Computed values

compound & space group & expt. & functional & remark & volume [Å³ per atom] \\
\hline
SnHg3S4 & I-42m & - & PET-OMat-S (machine-learned potential) & - & 28.7 \\
K2InCl3 & Immm & - & MS0 & - & 32.0 \\
Cu3Ni3Sb2 & Fmmm & - & DFT (PBEsol) & - & 13.2 \\
RhPt8 & I4/mmm & - & HSE06 hybrid DFT & - & 15.0 \\
HfTa3Sb4 & R3 & - & HISS & - & 20.0 \\
MoW3Ru10Cu2 & Imm2 & - & PET-OMAD-S (machine-learned potential) & - & 13.6 \\
Ag4Ni5 & C2/m & - & r2SCAN meta-GGA & - & 13.6 \\
Ba3Zn2Sn2Pb2 & Cm & - & HSE06 hybrid DFT & - & 33.9 \\
BaOsF6 & R-3 & - & SevenNet-l3i5+D3(BJ) (machine-learned potential) & - & 14.5 \\
Rb3K2CuAs2 & R-3m & - & WC & - & 32.1 \\
Cu2Al3 & Fmmm & - & DFT (PBEsol) & - & 13.8 \\
Rb2SbSnH & P21/m & - & r2SCAN meta-GGA & - & 35.4 \\
MnFe4Pd2Ni & P4/mmm & - & DFT (PBEsol) & - & 12.4 \\
Ti3Pt3Ge2Si & P-62m & - & PET-OMat-S (machine-learned potential) & - & 15.6 \\
Ag4TeSe3S2 & Cm & - & SG4 & - & 23.2 \\
Nb4BSi & P4/mcc & - & DFT (PBEsol) & - & 14.7 \\
rock-salt yttrium nitride & Fm-3m & volume 14.65 Å³/atom (diffraction) & WC & - & 14.3 \\
BaScCuSe3 & Cmcm & - & DFT (PBEsol) & - & 23.2 \\
Sr2MoWO6 & C2/m & - & MS1 & doubtful & 12.8 \\
In3GaSe3S & Cm & - & MACE-MPA-0+D3(BJ) (machine-learned potential) & - & 28.2 \\
NaCl-type magnesium selenide & - & - & MACE-MPA-0+D3(BJ) (machine-learned potential) & - & 19.9 \\
Ag12In2Sn & I4/m & - & PET-OMat-S (machine-learned potential) & - & 18.9 \\
Mg3Hf2TiPd6 & Cmmm & - & HSE12 & - & 17.0 \\
Os2O2Br3Cl & C2 & - & DFT-LDA & - & 18.6 \\
IrPb4 & P4/nbm & - & LAK & - & 29.5 \\
ZrFeNi2Pd2 & Imm2 & - & EAM (force field) & - & 14.2 \\
MoWOsTe4 & P-1 & - & DFT (PBEsol) & - & 24.7 \\
Ta3NbCo8 & Imm2 & - & MACE-MPA-0 (machine-learned potential) & - & 12.8 \\
Co2PdNi2 & I4/mmm & - & PET-OMat-S (machine-learned potential) & - & 11.8 \\
BaCu2Ge & C2/m & - & HSE06 hybrid DFT & - & 22.5 \\
Sr5Ta3SbO15 & P3m1 & - & HSE06 hybrid DFT & - & 13.4 \\
La2Y4LiAg5 & I4/mmm & - & PET-OMat-S (machine-learned potential) & - & 25.6 \\